First-principles data

At the hybrid DFT (HSE06) level, PGaSO6 (#149) shows a calculated smallest direct gap of 2.053 eV.

At the HSE06+D3 level, t-selenium ((10-10) plane strained biaxially by -2.25%, remaining dimensions unchanged) (remark: without LO-TO splitting) shows a top optical phonon of 264 cm⁻¹. As measured, unstrained Se (trigonal, P3121) has a highest zone-centre phonon of 237 cm⁻¹ (A1 mode, Raman scattering).

According to DFT (r2SCAN), AlScY2S6 (#146) has an energy of formation of -2.03 eV per atom.

According to DFT (r2SCAN), Al2O3 (R3m) has a volume of 9.0 Å³ per atom. In the lab, Al2O3 (R-3c) shows a volume of 8.47 Å³/atom (diffraction).

According to DFT (r2SCAN), MgV2O6 (magnesium metavanadate) (#12) (at 8 gigapascals) has a volume of 10.3 Å³ per atom. In the lab, MgV2O6 (C2/m) at ambient pressure shows a volume of 11.28 Å³/atom (diffraction).

At the MACE-MPA-0+D3(BJ) (machine-learned potential) level, Zn3MgHg2S4Se2 (#6) shows a bulk modulus of 59 GPa.

According to r2SCAN+rVV10, cubic perovskite lanthanum ferrite has a net moment of 0.83 μB per atom. In the lab, LaFeO3 (orthorhombic perovskite, Pnma) shows a saturation moment per atom of 0.0088 μB (single crystal, in a saturating field, weak ferromagnetic moment of canted antiferromagnet).

According to DFT (r2SCAN), C15b Cu5Zr has an electron-phonon coupling constant λ of 0.481 and an electrons' mean free path at 300 K of 3.600 nm.

At the r2SCAN+rVV10 level, C49 zirconium disilicide ((001)-plane biaxial strain: -2%) shows a density of states within about 0.2 eV of the Fermi level of 0.186 states/eV per atom, an energy relative to the unstrained cell of 11.21 meV/atom and a mean in-plane stress, positive in tension of -5.608 GPa.

At the GFN1-xTB (tight binding) level, BP (boron phosphide) (#187) (under uniaxial strain of -3% in the [1-100] direction) shows an energy relative to the unstrained cell of 16.18 meV/atom and a uniaxial stress, positive in tension of -10.85 GPa.

According to DFT (PBEsol), La3O2S (#164) has an energy of formation of -2.66 eV per atom.

At the PET-OMat-S (machine-learned potential) level, AuCu2AsTe4 (I-42m) (on the lattice of AgCu2AsTe4) shows a lowest optical phonon at the zone centre (negative if imaginary) of 38.04 cm⁻¹.